RbBaZrNbO$_6$ (space group No. 216) by r²SCAN → volumetric mass density 5.94 g/cm³, atomization energy per atom 6.36 eV/atom
Nb$_2$RhH$_2$ (space group No. 139) by PBE → volume 10.7 A^3/atom
BaTiO$_3$ (space group No. 108) by r²SCAN → electronic dielectric constant 5.37, lowest optical phonon frequency ω$_{opt}$(Γ) 100 1/cm, highest zone-centre vibrational frequency including the LO shift 759 1/cm, mean polar phonon frequency 131 1/cm; vs measured: BaTiO3 (tetragonal perovskite, P4mm): electronic permittivity = 5.3 (single crystal, ellipsometry)
Li4ZnSb2 (space group R3m) by HSE06 → theoretical bandgap energy 0.94 eV
Bi$_2$TeI (space group No. 166) by optB86b-vdW → volume 37.7 A^3/atom
KCaH3 (space group Pnma) by r²SCAN → formation energy from the elements -0.49 eV/atom
Sc$_3$CoC$_4$ (space group No. 71) by r²SCAN → volumetric mass density 4.55 g/cm³, energy above the convex hull of competing phases -50 meV per atom, atomization energy per atom 6.44 eV/atom, electronic density of states at the Fermi level N(E$_F$) 0.35 per eV per atom
defect chalcopyrite HgIn$_2$Te$_4$ (space group No. 82) by phonons at Γ and the response to a field (r2SCAN+rVV10) → ε$_s$ (AMSET input) 13.9, polar phonon effective energy ħω_eff 15 meV
ZnBe$_4$Se$_5$ (space group No. 160), temperature: 300, bands: hse06, carriers: holes, doping: 19 by strained cells' stresses (r2SCAN) → longitudinal modulus C$_L$ as entered in AMSET 140 GPa
CaNiH3 (space group Pm-3m) by r²SCAN → magnetic moment 0.00 μB/atom
La$_2$SnS$_5$ (space group No. 55) by r2SCAN+rVV10 → formation energy from the elements -1.82 eV/atom
MgIr$_6$ (space group No. 148) by r²SCAN → planar-surface α$_s$ 26 %, plasmonic quality factor −ε$_1$/ε$_2$ at 633 nm 0.47, 633 nm reflectivity 75 %, daylight transmittance at a film thickness of 10 nm 9 %, variation of reflectance R with polarisation at 633 nm 1 points, intermediate-to-maximum principal plasma frequency ratio 1
ordered Mg$_{1.5}$Cd$_{1.5}$Ag$_6$Al (space group No. 155) by r²SCAN → planar-surface α$_s$ 22 %, plasmonic quality factor −ε$_1$/ε$_2$ at 633 nm 1.14, 633 nm reflectivity 78 %, daylight transmittance at a film thickness of 10 nm 20 %, variation of reflectance R with polarisation at 633 nm 1 points, intermediate-to-maximum principal plasma frequency ratio 0.92
AgIn5Te8 (space group P-42m) by Boltzmann equation in r2SCAN+rVV10 → average κ$_L$ at room temperature (BTE, r2SCAN) 1.80 W/mK, r2SCAN BTE phonon thermal conductivity κ$_{ph}$ in the direction of poorest heat conduction at room temperature 1.07 W/mK, ratio of largest to smallest principal lattice thermal conductivity at room temperature from the phonon Boltzmann equation at the r²SCAN level 2.02; vs measured: thermal conductivity = 1.08 W/(m K) (polycrystal, 295 K, laser flash)
CsAgPbF6 (space group P312) by r²SCAN → magnetic moment 0.00 μB/atom
Hf6SbTe (space group C2) by r²SCAN → volume 22.1 A^3/atom